Simulation summary

Calculations on the LaYCo$_{2}$(010) surface (space group Amm2, orthorhombic) (10.0 Å film) with PBEsol yield a surface energy of 1.41 J/m².
Calculations on a neutral molybdenum vacancy defect in Mo$_{2}$Si$_{3}$C$_{5}$ (space group Cm, monoclinic) (30-atom cell) with r2SCAN (remark: doubtful: the average over energy may be far from the value at the Fermi level itself, and can even change the other way) yield a density of states within about 0.4 eV of the Fermi level of 0.365 states/eV per atom.
Calculations on BaLaAu$_{4}$ (space group P6/mmm, hexagonal) with PBEsol yield a calculated band gap of 0.00 eV.
Calculations on the Ti$_{2}$HgBr$_{4}$(010) surface (space group C2/m, monoclinic) (5.2 Å film) with MS0 (remark: doubtful: it includes the strain energy of another functional's geometry) yield a surface energy of 0.17 J/m².
Calculations on the (110) surface of Pb3SnS2Se2 (space group P4/mmm) (8.9 Å film) with PET-OMat-S (machine-learned potential) yield a surface energy of 0.21 J/m².
With PBEsol, we obtain for a film, in (11$\bar{2}$0) orientation, of LiYbPb (about 10 Å thick) (remark: doubtful) a density of states within about 0.2 eV of the Fermi level of 4.312 states/eV per atom.
Calculations on a neutral platinum vacancy defect (site 1 of 3) in MnPt$_{7}$ (space group I4/mmm, tetragonal) (32-atom cell) with HSE06 (remark: doubtful) yield a net spin moment of the cell of 5.714 μB.
Experiment gives undoped BiTaO4 (P-1) a band gap of 3.06 eV (powder, UV-vis diffuse reflectance). With r2SCAN, we obtain for a gadolinium-on-tantalum substitution (site 1 of 2) in triclinic BiTaO$_{4}$ (1 in 4) a calculated widest gap near the Fermi level of 2.418 eV and a calculated gap between filled and empty levels of 0.918 eV.
Experimentally, undoped ZrSiO4 (I41/amd) has a band gap of 7.1 eV (estimate from synchrotron-excited luminescence spectra). Calculations on Sb substituting for Zr in ZrSiO4 (space group I41/amd) (1 in 8) with r2SCAN yield a calculated widest gap near the Fermi level of 2.534 eV and a calculated gap between filled and empty levels of 0.486 eV.
With HSE06, we obtain for Ti$_{2}$FePtSb$_{2}$ (space group I$\bar{4}$2d, tetragonal) an energy of formation of -0.62 eV per atom.
Calculations on gamma-CuMoO$_{4}$ (space group P$\bar{1}$, triclinic) with r2SCAN+rVV10 (remark: doubtful: it includes the strain energy of another functional's geometry) yield an energy of formation of -1.65 eV per atom.
With MS0, we obtain for the In$_{2}$Se$_{5}$(100) surface (space group I4/m, tetragonal) (7.3 Å film) an electron affinity of 3.96 eV.
With HSE06, we obtain for a germanium-on-indium substitution (next to 2 As and 2 P) in In$_{3}$Ga$_{3}$PAs$_{5}$ (space group Pm, monoclinic) (1 in 6) (remark: doubtful) a substitution energy of 1.58 eV.
Calculations on the (100) surface of Mg2Zn3S5 (space group Imm2) (7.7 Å film) with HSE06 yield a calculated band gap of 3.92 eV.
Calculations on neutral antisite yttrium on the aluminum sublattice in MgY$_{2}$AlN (space group P4/mmm, tetragonal) (30-atom cell) with r2SCAN yield a density of states within about 0.4 eV of the Fermi level of 0.482 states/eV per atom.
With optB88-vdW, we obtain for the MoRh$_{3}$Zn$_{2}$(110) surface (space group P4/mmm, tetragonal) (4.0 Å film) (remark: doubtful: it includes the strain energy of another functional's geometry) a surface energy of 2.35 J/m².